| compound | space group | system | functional | remark | result | experimental value |
|---|---|---|---|---|---|---|
| orthorhombic silicon disulfide | - | biaxially strained by -4.5% in the (010) plane | WC | - | onset of strong absorption (10 per μm) 3.998 eV; reflectance at 589 nm 15.51 %; refractive index at 589 nm 2.299; extinction coefficient at 589 nm 0.000; refractive index at 193 nm 2.724; extinction coefficient at 193 nm 1.442 | - |
| CrPt7 | Fm-3m | - | PET-OMat-S (machine-learned potential) | - | shear modulus (Hill average) 55.39 GPa; Young's modulus (Hill average) 151.8 GPa; elastic constant C11 239.2 GPa; elastic constant C12 173.3 GPa; elastic constant C44 78.44 GPa; Poisson's ratio (Hill average) 0.370 | - |
| monoclinic C10H8Br2Fe | P21, No. 4 | - | HSE12s | - | calculated smallest direct gap 5.496 eV | - |
| monoclinic NbW3Ni4Ge4 | Pm, No. 6 | biaxially strained by -0.75% in the (001) plane | DFT-PBEsol | - | calculated band gap 0.00 eV | - |
| Sr4Ir4Ga2SiGe | I4mm | -1.2% uniaxial strain along [100] | DFT-PBEsol | - | density of states within about 0.4 eV of the Fermi level 0.486 states/eV per atom; energy relative to the unstrained cell 1.688 meV/atom; uniaxial stress, positive in tension -1.918 GPa | - |
| Fr2AsOF5 | I4mm | - | MVS | - | electron effective mass 0.69 electron masses | - |
| trigonal YSc4InN6 | P3m1, No. 156 | - | DFT-r2SCAN | - | electron effective mass 0.39 electron masses | - |
| triclinic C16H24B2P2 | P-1, No. 2 | pressure: 0.5 GPa | HSE06+D3(BJ) | - | calculated band gap 4.94 eV | - |
| monoclinic Mn16SnGe | C2/m, No. 12 | under uniaxial strain of +3.6% in the [010] direction | DFT-PBEsol | doubtful: the average over energy may be far from the value at the Fermi level itself, and can even change the other way | density of states within about 0.4 eV of the Fermi level 1.219 states/eV per atom | - |
| orthorhombic lanthanum monogermanide | Cmcm, No. 63 | - | DFT-r2SCAN | - | density 6.479 g/cm³; mean distance to the nearest neighbour 2.944 Å; lattice constant a 4.628 Å; lattice constant b 11.35 Å; lattice constant c 4.127 Å; mean distance from the La site to its 7 nearest neighbours 3.239 Å | - |
| hexagonal CoPb8 | P-62m, No. 189 | - | DFT-PBEsol | - | density 11.55 g/cm³; mean distance to the nearest neighbour 3.039 Å; lattice constant a 8.907 Å; lattice constant c 3.592 Å; mean distance from the Pb site to its first shell of neighbours 3.298 Å | - |
| triclinic C14H26NiO6 | P-1, No. 2 | - | rVV10 | - | largest spin moment on one atom 1.597 μB | - |
| Sr3NiPtO6 | R-3c | - | DFT-PBEsol | doubtful | calculated band gap 0.70 eV | - |
| hexagonal Sc3RhPd2Ga3 | P-62m, No. 189 | - | DFT (LDA) | - | density of states within about 0.2 eV of the Fermi level 0.689 states/eV per atom | - |
| stannite Cu2HgGeS4 | - | under uniaxial strain of -2% in the [100] direction | DFT-r2SCAN | - | volume 19.8 Å³ per atom | unstrained Cu2HgGeS4 (I-42m): volume 19.84 Å³/atom (diffraction) |
| 27R-silicon carbide | - | - | DFT-r2SCAN | - | hole mass (harmonic mean over directions) 0.600 m_e | SiC (phase not stated): hole mass 1 m_e |